Calculated properties

Task: estimate the vdW-DF-C09 result for an ultrathin sheet of WSSe.
Answer: calculated Eg 1.85 eV

Task: estimate the PBEsol result for Ti2NiAl5 (P2, No. 3).
Answer: density of states within about 0.2 eV of the Fermi energy 0.613 states/eV per atom

Task: estimate the PBEsol result for LaAgO2 (R-3m, No. 166) (5 GPa).
Answer: calculated Eg 2.90 eV

Q: What does PET-MAD-S 1.6 (machine-learned potential) give for ordered AlP0.25As0.375Sb0.375 (P3m1, No. 156) (uniaxially strained by +2.4% along [0001])?
A: The strain energy Es is 5.317 meV atom⁻¹ and the σ_uniaxial (tensile > 0) is 2.892 GPa.

Task: estimate the r2SCAN result for ordered Cs0.5Na1.5S (C2/m, No. 12).
Answer: volume 29.0 Å³ per atom

Q: What does PBE give for Ge3ZrSn2O9 (P-3m1, No. 164)?
A: The calculated Eg is 2.15 eV.

Task: estimate the SCAN result for Ti3MoN4 (Cmmm, No. 65).
Answer: density of states within about 0.2 eV of the Fermi energy 0.394 states/eV per atom

Task: estimate the PET-OMat-S (machine-learned potential) result for K2SnCl6 (P21/c) (+0.8% biaxial strain in the (010) plane).
Answer: volume 31.5 Å³ per atom
Experiment gives unstrained K2SnCl6 (P4/mnc) a volume of 27.61 Å³/atom (diffraction).

Task: estimate the PBEsol result for Li2AgCl3 (Immm).
Answer: volume 17.9 Å³ per atom

Q: What does PBEsol give for PbAl2SnO6 (R32, No. 155) (remark: doubtful)?
A: The density of states within about 0.2 eV of the Fermi energy is 0.087 states/eV per atom.

Task: estimate the MACE-MPA-0 (machine-learned potential) result for Ti6GaPb (Pm-3, No. 200).
Answer: volume 17.4 Å³ per atom

Task: estimate the PBE result for KGeAsCl2 (P-6m2, No. 187).
Answer: a 4.447 angstrom, unit-cell parameter c 8.843 angstrom, calculated density 2.824 g/cm^3, mean NN distance 2.696 angstrom, minimum distance from As to its nearest neighbors 2.567 angstrom and longest center-to-vertex distance in the As coordination polyhedron 2.567 angstrom

Task: estimate the PBE result for MgCuF4 (Cmmm, No. 65).
Answer: net spin moment 0.17 μB per atom

Q: What does LDA give for In3P2As (P3m1, No. 156) (P3m1 ordered phase, 33% dissimilar pairs)?
A: The a is 4.161 angstrom, the unit-cell parameter c is 20.54 angstrom, the calculated density is 5.192 g/cm^3 and the mean NN distance is 2.542 angstrom.

Q: What does PBE give for rocksalt VN (Fm-3m, No. 225)?
A: The elastic stiffness c44 is 130.8 GPa, the Voigt-Reuss-Hill Poisson ratio ν_VRH is 0.280, the polycrystalline longitudinal elastic wave velocity vl is 9.295 km/s, the S-wave velocity of the polycrystalline material is 5.142 km/s and the elastic-constant Debye temperature TD is 828.6 K.
Experimentally, VN (Fm-3m) has a Debye temperature of 527 K (NaCl type, 298 K, diffraction, X-ray Debye-Waller factors). Experimentally, VN (Fm-3m) has a Poisson's ratio of 0.256 (film, VRH average of measured elastic constants). Experimentally, VN (cubic, Fm-3m) has a C44 of 132 GPa (epitaxial single-crystal film on MgO(001), 2.6 um thick, SAW velocity directional variation).

Q: What does PBE give for MgPb2TeO6 (Fm-3m, No. 225) (biaxial ε∥ = +0.5%, (001) plane) (remark: without LO-TO splitting)?
A: The highest-frequency Γ mode without LO–TO splitting is 725 cm-1.
When unstrained MgPb2TeO6 (Fm-3m) is measured, the highest zone-centre phonon is 761 cm⁻¹ (powder, Raman).

Q: What does PET-OMat-S (machine-learned potential) give for AgCu4Al5 (C2/m, No. 12) (remark: without LO-TO splitting)?
A: The highest-frequency Γ mode without LO–TO splitting is 369 cm-1.

Q: What does PW91 give for CoCu3Al4 (P3m1, No. 156)?
A: The density of states within about 0.2 eV of the Fermi energy is 0.527 states/eV per atom, the degree of spin polarisation around EF is -22.20 % and the largest local magnetic moment (spin contribution) is 0.986 μB.

Q: What does GW (G0W0 from PBE) give for GeF2 (P212121)?
A: The calculated direct gap Eg,dir is 6.489 eV.

Task: estimate the LDA result for In6AlBN8 (P-42m, No. 111) (remark: doubtful: it includes the strain energy of another functional's geometry).
Answer: enthalpy of formation -0.57 eV per atom

Task: estimate the GW (G0W0 from PBE) result for wurtzite MgTe (P63mc, No. 186) (biaxial ε∥ = +0.75%, (0001) plane).
Answer: calculated direct gap Eg,dir 3.438 eV
In the lab, unstrained MgTe (β, wurtzite, P63mc) shows a band gap of 3.49 eV (direct).

Task: estimate the SevenNet-l3i5 (machine-learned potential) result for orthorhombic perovskite BaTiO3.
Answer: relative energy vs. the P4mm polymorph -3.19 meV atom⁻¹

Q: What does rev-vdW-DF2 give for rock-salt GeSe (Fm-3m)?
A: The polycrystalline longitudinal elastic wave velocity vl is 4.607 km/s, the S-wave velocity of the polycrystalline material is 2.825 km/s and the elastic-constant Debye temperature TD is 325.8 K.

Q: What does PBEsol give for CaBr2 (Pnnm) (on the lattice of CaCl2) (remark: without LO-TO splitting)?
A: The highest-frequency Γ mode without LO–TO splitting is 250 cm-1.